- tetragonal Sb [P4/mmm]: r2SCAN volume 29.4 Å³/atom [lab value: Sb (R-3m): volume = 30.20 Å³/atom (diffraction)]
- hexagonal cadmium scandium tin oxide (CdSc2SnO6) [P-6m2]: MACE-MPA-0 (machine-learned potential) shear modulus (Hill average) 20.02 GPa, Young's modulus (Hill average) 56.65 GPa, elastic constant C11 200.4 GPa, elastic constant C12 186.8 GPa, elastic constant C13 79.49 GPa, elastic constant C33 92.20 GPa
- tetragonal RuPt2Ni intermetallic [P4/mmm]: PBEsol lattice constant a 3.774 Å, lattice constant c 3.790 Å, density 16.92 g/cm³, mean distance to the nearest neighbour 2.669 Å, shortest distance from Pt to its first shell of neighbours 2.669 Å, longest distance from Pt to its first shell of neighbours 2.674 Å
- HfTiSi2O8 [I-4m2]: SevenNet-l3i5 (machine-learned potential) volume 10.5 Å³/atom
- tetragonal Li2BiAsO6 [P4/m]: WC (remark: doubtful) density of states within about 0.2 eV of the Fermi level 0.138 states/eV per atom
- orthorhombic TiTaAl6 intermetallic [Cmmm], +1.5% biaxial strain parallel to (010): rev-vdW-DF2 density of states within about 0.2 eV of the Fermi level 0.321 states/eV per atom
- monoclinic TiPt7Si5Ge3 [Pm]: PET-OMat-S (machine-learned potential) shear modulus (Hill average) 44.26 GPa, Young's modulus (Hill average) 120.7 GPa, Poisson's ratio (Hill average) 0.363, longitudinal speed of sound in a polycrystal 4.235 km/s, transverse speed of sound in a polycrystal 1.962 km/s, elastic Debye temperature 261.1 K
- lithium niobite (LiNbO2), +1% biaxial strain parallel to (11-20): PET-MAD-S 1.6 (machine-learned potential) volume 9.7 Å³/atom [lab value: unstrained LiNbO2 (P63/mmc): volume = 9.66 Å³/atom (diffraction)]
- rhombohedral strontium vanadium manganese oxide (Sr3VMnO8) [R3m]: LDA+U magnetic moment 0.15 μB/atom
- tetragonal mercury indium gallium telluride (HgInGaTe4) [I-4], +1.5% biaxial strain parallel to (001): LDA hole mass (harmonic mean over directions) 0.136 m_e
- tetragonal barium zirconium titanium oxide (Ba2ZrTiO6) [P4/mmm], +2% uniaxial strain parallel to [001]: PBEsol volume 13.8 Å³/atom
- hexagonal titanium cobalt silicide (Ti3Co2Si3) [P6_3/mcm]: PBE magnetic moment 0.00 μB/atom
- monoclinic hafnium chromium arsenide (HfCrAs4) [Cm]: PBEsol volume 17.1 Å³/atom
- FePtPdNi [Pmmm], -1.5% biaxial strain in the (010) plane: PBE density of states within about 0.2 eV of the Fermi level 0.794 states/eV per atom, mean Fermi velocity 3.371 10⁵ m/s, spin polarisation near the Fermi level -52.78 %, largest spin moment on one atom 3.115 μB
- tetragonal barium strontium titanium oxide (BaSrTi2O6) [P4/mmm], -1% uniaxial strain parallel to [001]: rigid-ion Morse (force field) volume 12.4 Å³/atom
- K3VO4 [I-42m]: PBE hole mass (harmonic mean over directions) 5.718 m_e
- cinnabar-type HgSe: r²SCAN+rVV10 calculated smallest direct gap 1.089 eV [lab value: HgSe (F-43m): band gap = 0.0 eV (zero-gap material)]
- trigonal GeSi5 [P3m1], +1% biaxial strain parallel to (0001): optB86b-vdW calculated band gap 0.35 eV
- HfTi3O8 [Cm], at 5 GPa: PBE calculated band gap 1.98 eV
- rhombohedral niobium molybdenum sulfide (NbMoS4) [R3m], +1.6% uniaxial strain parallel to [1-100]: LDA calculated band gap 0.00 eV
- hexagonal ordered Si0.5Sn0.5 [P6_3/mmc]: PBEsol density of states within about 0.2 eV of the Fermi level 0.522 states/eV per atom, mean Fermi velocity 10.55 10⁵ m/s, energy relative to the P3m1 structure 164.1 meV/atom
- orthorhombic barium lead oxide (BaPbO3) [Imma], +0.8% biaxial strain parallel to (001): PET-OMat-S (machine-learned potential) volume 16.7 Å³/atom [lab value: unstrained BaPbO3 (Imma): volume = 15.44 Å³/atom (diffraction)]
- rutile GeO2 [P4_2/mnm]: r2SCAN (remark: without LO-TO splitting) highest zone-center phonon 853 cm-1 [lab value: highest zone-centre phonon = 873 cm⁻¹ (rutile-type, 300 K, micro-Raman spectroscopy)]
- trigonal ordered AlP0.5As0.5 [P3m1]: MACE-MPA-0 (machine-learned potential) lowest optical phonon at the zone centre (negative if imaginary) 95.41 cm⁻¹